Crystal & Space group & Case & expt. & Theory & Remark & Result \\
\hline
ZrN & P-62m & - & ZrN (B1, Fm-3m): formation enthalpy -365.5 kJ/mol & RPA@r²SCAN & - & formation energy per atom -1.5 eV per atom \\
InAgCa$_2$ & Fm-3m & - & - & GGA-PBEsol & without LO-TO splitting & highest Γ-point phonon frequency 188 cm⁻¹ \\
Pt$_3$WS$_8$ & P-3m1 & - & - & HSE & doubtful: it includes the strain energy of another functional's geometry & formation energy per atom -0.4 eV per atom \\
ScNaSTe & Cc & - & - & GGA-PBEsol & doubtful: it relaxed to a cell whose proportions differ from the given one's by over 8% & S-wave velocity of the polycrystalline material 2.232 km s⁻¹; Debye temperature derived from elastic moduli 252.5 K \\
Al$_2$Ga$_2$N$_3$P & P3m1 & - & - & PET-OMat-S (machine-learned potential) & - & elastic modulus C$_{44}$ 72.42 GPa; Hill-averaged Poisson ratio 0.263; empirical-model Hv 11.70 GPa; longitudinal acoustic velocity (polycrystalline average) 7.544 km s⁻¹; S-wave velocity of the polycrystalline material 4.281 km s⁻¹; Debye temperature derived from elastic moduli 601.4 K \\
Ga4AsSb3 & Amm2 & - & GaAs0.25Sb0.75 (alloy, F-43m): band gap 0.68 eV (polycrystal, 300 K, optical) & HSE & - & theoretical lowest direct bandgap 0.214 eV \\
YNbN2 & P63/mmc & +4.5% biaxial strain in the (0001) plane & - & HSE & - & lowest zone-center optical phonon frequency (negative if imaginary) 108.4 cm⁻¹ \\
NbRhSn & F-43m & -0.75% uniaxial strain along [111] & - & GLLB-SC & - & theoretical E$_{gap}$ 1.3 eV \\
CF$_5$NS$_2$ & P-1 & at 2 GPa & - & HSE06+D3(BJ) & - & theoretical lowest direct bandgap 4.617 eV \\
Au$_3$CaSr$_2$Si$_6$ & C2/m & - & - & GGA-PBEsol & - & compression modulus 74 GPa \\
TiNBr & R-3m & - & TiNBr (Pmmn): volume 18.26 Å³/atom (diffraction) & vdW-DF-cx & - & mean atomic volume 16 Å3/atom \\
Mg$_4$Ra$_2$Se$_5$S & C2 & - & - & GGA-PBEsol & - & static dielectric constant κ 15 \\
trigonal BaSi2 & P-3m1 & at 2 GPa & - & r²SCAN & - & ΔV/V -3.472 % \\
BiVO$_5$ & C2/c & +0.75% biaxial strain in the (001) plane & - & GGA-PBEsol & doubtful & average high-frequency dielectric constant 5.106; n$_∞$ (orientational average) 2.260 \\
TlAlP$_2$ & I-42d & - & - & r²SCAN & - & theoretical lowest direct bandgap 1.335 eV \\
L12 Ir$_3$Sc & - & - & - & mBEEF & - & mean atomic volume 15 Å3/atom \\